When HfSeTe [No. 156] is calculated with PBE+D3(BJ), the elastic constant C13 is 11.34 GPa, the elastic constant C33 is 47.78 GPa, the elastic constant C44 is 16.17 GPa and the isotropic Poisson ratio (VRH) is 0.201.

When a nanosheet of WVS4 (isotropic in-plane strain of +0.8%) is calculated with PBE+SOC, the electronic DOS in a window of about ±0.2 eV centered on the Fermi energy is 0.491 states/eV per atom.

We ran LAK on Ni4Si3Ge [No. 6] (uniaxial strain ε = +2% along [100]) (remark: doubtful: the k-mesh, or the interpolation on it, may be too coarse) and found that its electronic DOS in a window of about ±0.2 eV centered on the Fermi energy is 0.263 states/eV per atom.

We ran PBEsol on Pb2ZrGeN4 [No. 8] (under 5 GPa pressure) and found that its a-axis length is 9.499 Å, its b is 5.816 Å, its lattice constant c is 5.348 Å, its D_calc is 8.559 g/cm^3, its average nearest-neighbor distance ⟨dNN⟩ is 1.983 Å and its smallest first-neighbour distance of germanium is 1.823 Å.

When a nanosheet of SnTe is calculated with PBE, the calculated direct gap Eg,dir is 0.750 eV.

When TiNiZn2 [No. 123] is calculated with SevenNet-0 (machine-learned potential) (remark: doubtful: it relaxed to a cell whose proportions differ from the given one's by over 8%), the GH is 32.42 GPa, the isotropic Young's modulus in the Voigt–Reuss–Hill (VRH) scheme is 90.21 GPa, the elastic constant C11 is 153.3 GPa, the elastic constant C12 is 118.3 GPa, the elastic constant C13 is 139.2 GPa and the elastic constant C33 is 166.8 GPa.

When Ru2PtAg [P3m1] (-3% biaxial strain in the (0001) plane) is calculated with WC, the electronic DOS in a window of about ±0.4 eV centered on the Fermi energy is 0.676 states/eV per atom.

When Sn4SSe2Te [No. 6] is calculated with rev-vdW-DF2, the CBM effective mass is 0.19 m0.

We ran SCAN on Hf2Zr3TaN6 [P3m1] (-4.5% biaxial strain in the (0001) plane) and found that its electronic DOS in a window of about ±0.4 eV centered on the Fermi energy is 0.310 states/eV per atom.

When GeSiO4 [No. 65] is calculated with MACE-MPA-0+D3(BJ) (machine-learned potential), the volume is 8.7 Å³/atom.

When AgInSn2 [No. 187] is calculated with WC (remark: doubtful), the electronic DOS in a window of about ±0.2 eV centered on the Fermi energy is 0.433 states/eV per atom.

When A15 Mo3Ir (biaxially strained by +2.4% in the (001) plane, cell otherwise fixed) is calculated with MACE-MPA-0 (machine-learned potential), the E(ε) − E(0) is 26.77 meV per atom and the mean in-plane stress σ∥ (positive = tensile) is 10.51 GPa.

We ran LDA on CuS [No. 131] and found that its lowest zone-center optical phonon frequency (negative if imaginary) is 124.9 cm-1.

When Mg7V [No. 139] (biaxial ε∥ = +2.4%, (110) plane) is calculated with PET-OMat-S (machine-learned potential), the volume is 21.6 Å³/atom.

We ran LDA on NaLaSn2O6 [No. 225] and found that its volume is 12.6 Å³/atom.

We ran PBE on La2PtVO6 [P4/mmm] and found that its electronic DOS in a window of about ±0.2 eV centered on the Fermi energy is 0.449 states/eV per atom, its electron spin polarization in an energy window around EF is 78.55 % and its maximum local spin moment is 1.551 Bohr magnetons.

We ran PBEsol on rock-salt CsCl (biaxial ε∥ = -1%, (001) plane) and found that its volume is 40.4 Å³/atom. In the lab, unstrained CsCl (Fm-3m) shows a volume of 43.24 Å³/atom (diffraction).

When LiScN2I2 [No. 14] is calculated with PBEsol, the a-axis length is 5.190 Å, the b is 7.801 Å, the lattice constant c is 8.020 Å, the D_calc is 3.416 g/cm^3, the average nearest-neighbor distance ⟨dNN⟩ is 2.113 Å and the angle β between the conventional lattice vectors a and c is 92.36 °.

When MgAl2O4 [No. 160] is calculated with SevenNet-0 (machine-learned potential), the enthalpy of formation is -2.97 eV/atom. Measurements on MgAl2O4 (spinel, Fd-3m) find a formation enthalpy of -2299.1 kJ/mol (298.15 K, about 15% inversion).

When BaSrHfZrO6 [No. 131] is calculated with HSE06, the calculated energy band gap is 4.97 eV.

We ran PBEsol on Mn3PtAs [No. 115] and found that its enthalpy of formation is 0.30 eV/atom.

We ran PBEsol on LiInS2 [No. 156] and found that its lowest zone-center optical phonon frequency (negative if imaginary) is 54.87 cm-1.

When TiTaRu2 [P4/mmm] is calculated with PBE, the bulk modulus K is 231 GPa.

When LiHfZr2 [No. 25] is calculated with PW91, the electronic DOS in a window of about ±0.2 eV centered on the Fermi energy is 1.230 states/eV per atom and the mean carrier speed at the Fermi energy is 2.457 10⁵ m/s.